DFT results

Stillinger-Weber (force field) gives Cd₃ZnS₃Se in R3m, no. 160 a softest optical mode frequency at q = 0 (negative if unstable) of 119.8 cm⁻¹.
MACE-MPA-0 (machine-learned potential) predicts that AgMgRhH₆ in F4̄3m, no. 216 has a softest optical mode frequency at q = 0 (negative if unstable) of -421.1 cm⁻¹.
DFT-PBEsol predicts that diamond (C) (-1.2% (110) biaxial strain) has a softest optical mode frequency at q = 0 (negative if unstable) of 1319 cm⁻¹, a lattice thermal conductivity at room temperature, averaged over x, y and z of 2634 W/(m K) and an orientation-averaged phonon thermal conductivity at room temperature for isotopically pure material of 3590 W/(m K). In experiments on unstrained C (Fd-3m), the thermal conductivity is 2200 W/(m K) (300 K).
PET-OMat-S (machine-learned potential) predicts that GePb₂C₂Sn in I4̄m2, no. 119 has a softest optical mode frequency at q = 0 (negative if unstable) of 39.72 cm⁻¹.
DFT-PBEsol predicts that BaAg₂GeS₄ in I222, no. 23 has a softest optical mode frequency at q = 0 (negative if unstable) of 44.54 cm⁻¹.
PET-OMat-S+D3(BJ) (machine-learned potential) predicts that YScIn2N4 in I4/mmm (at 4 GPa) has a softest optical mode frequency at q = 0 (negative if unstable) of 102.0 cm⁻¹.
PET-OMAD-S (machine-learned potential) predicts that CdHg2Zn2Se5 in R3m (+3.6% biaxial strain in the (0001) plane, other dimensions held) has a softest optical mode frequency at q = 0 (negative if unstable) of 20.56 cm⁻¹.
PET-OMat-S (machine-learned potential) predicts that CsRbLi2S2 in P4mm has a softest optical mode frequency at q = 0 (negative if unstable) of 65.14 cm⁻¹.
r2SCAN+D3(BJ) gives TiSnPtS₆ in P3m1, no. 156 (constrained to the TiSnPtSe₆ lattice) a softest optical mode frequency at q = 0 (negative if unstable) of -68.11 cm⁻¹.
DFT-PBEsol gives HfTi₅C₆ in P3̄m1, no. 164 a softest optical mode frequency at q = 0 (negative if unstable) of 103.9 cm⁻¹, a phonon-limited in-plane resistivity ρ_ab at room temperature of 14.02 μΩ cm, a c-axis ρ_e-ph at room temperature of 14.49 μΩ cm, a λ_ep of 0.205 and a mean free path l_e of conduction electrons at room temperature of 19.71 nm.
DFT-HSE06 predicts that Sc3ZnAl2 in P4/mmm (+1.5% biaxial strain in the (110) plane) has a softest optical mode frequency at q = 0 (negative if unstable) of 116.5 cm⁻¹.
EAM (force field) gives PdNi₂Al in P4/mmm, no. 123 (at 2.5 GPa) a softest optical mode frequency at q = 0 (negative if unstable) of 133.8 cm⁻¹.